Benchmark for C10H6N8 (P21/c)

Volume. Calculations give 9.78 Å³/atom with r²SCAN+rVV10. In the lab it is 10.63 Å³/atom (173 K, diffraction) and 10.29 Å³/atom (150 K, diffraction).